DFT results

Q: What does DFT (r2SCAN) give for YSc2N3 [P-3m1, No. 164]?
A: The bulk modulus is 195 GPa.

Task: estimate the SevenNet-0 (machine-learned potential) result for TiCo4Al8 [I4/mmm, No. 139].
Answer: lowest optical phonon at the zone centre (negative if imaginary) 84.17 cm⁻¹

Task: estimate the DFT (PBE) result for GaAlAsSb [R3m, No. 160] (2 GPa) (remark: without LO-TO splitting).
Answer: top optical phonon 327 cm⁻¹

Q: What does LAK give for Mo2Ti3N5 [I4/mmm]?
A: The density of states within about 0.2 eV of the Fermi level is 0.499 states/eV per atom.

Task: estimate the DFT (PBEsol) result for Ge3Si [Cm] (-1.5% biaxial strain in the (001) plane).
Answer: longest distance from Ge to its first shell of neighbours 2.456 Å and strain normal to the (001) plane 0.968 %

Q: What does revPBE give for a 2D form of Pt3Te2 (ε_biax = +2% in plane)?
A: The computed band gap is 0.00 eV.

Q: What does DFT (PBEsol) give for Y2InN3 [Immm, No. 71]?
A: The volume is 13.8 Å³ per atom.

Task: estimate the BLYP result for Pb3HfF10 [Pmmm].
Answer: computed smallest direct gap 3.536 eV

Q: What does rev-vdW-DF2 give for SiC [P-6m2]?
A: The mean electron mass is 0.38 electron masses.
In experiments on SiC (alpha, wurtzite, P63mc), the electron mass is 0.6 m_e (300 K).

Task: estimate the optB88-vdW result for Cd6SSe5 [R3, No. 146].
Answer: volume 29.0 Å³ per atom

Q: What does hybrid DFT (HSE06) give for Li4NaF5 [I4/mmm, No. 139] (in the unit cell of Li4AgF5)?
A: The computed band gap is 9.09 eV.

Task: estimate the DFT (PBE) result for tetragonal TaRu ((001) in-plane biaxial strain of -2%).
Answer: volume 15.8 Å³ per atom
Measurements on unstrained TaRu (P4/mmm) find a volume of 15.37 Å³/atom (diffraction).

Q: What does PET-OMat-S (machine-learned potential) give for TaVMoO8 [Cm] (-2% uniaxial strain along [001])?
A: The energy relative to the unstrained cell is 2.036 meV/atom and the uniaxial stress, positive in tension is -2.426 GPa.

Q: What does DFT (PBE) give for a 2D form of In2SeS (uniaxial ε = +2.4% along the shortest lattice translation) (remark: doubtful)?
A: The electron affinity is 4.69 eV.

Q: What does DFT (PBEsol) give for cubic BZO [Pm-3m, No. 221]?
A: The computed band gap is 3.17 eV.
Experiment gives BaZrO3 (Pm-3m) a band gap of 5.3 eV (cubic perovskite).

Q: What does PBE+D3(BJ) give for TaWSe4 [Pmmn, No. 59] (+2% uniaxial strain parallel to [001])?
A: The volume is 20.8 Å³ per atom.

Q: What does DFT (PBEsol) give for Ga3ScAl2N6 [P31m, No. 157] ((0001) in-plane biaxial strain of -0.5%)?
A: The lattice constant a is 5.555 Å, the lattice constant c is 5.124 Å, the density is 4.755 g/cm³, the mean distance to the nearest neighbour is 1.924 Å, the shortest distance from Al to its first shell of neighbours is 1.877 Å and the longest distance from Al to its first shell of neighbours is 1.902 Å.

Task: estimate the DFT (LDA) result for Ga2SeS [R3m, No. 160].
Answer: computed band gap 1.02 eV

Task: estimate the DFT (PBEsol) result for Fe6SnGeC2 [P4/mmm, No. 123].
Answer: energy of formation -0.08 eV per atom

Task: estimate the PBEsol+U result for KLaTi2O6 [Fm-3m, No. 225].
Answer: mean electron mass 0.60 electron masses

Task: estimate the DFT (r2SCAN) result for barium hypomanganate [R-3m, No. 166].
Answer: largest spin moment on one atom 1.678 μB

Q: What does PET-OMAD-S (machine-learned potential) give for Ni6GeSi [P4/mmm, No. 123]?
A: The volume is 10.6 Å³ per atom.

Task: estimate the DFT (PBE) result for hafnium zirconate [P-4m2, No. 115].
Answer: density 8.072 g/cm³, mean distance to the nearest neighbour 2.071 Å, lattice constant a 3.609 Å, lattice constant c 5.270 Å and mean distance from the Zr site to its 4 nearest neighbours 2.076 Å

Q: What does DFT (PBEsol) give for K2TaSbO6 [P4/mmm, No. 123] (4 GPa)?
A: The mean electron mass is 0.25 electron masses.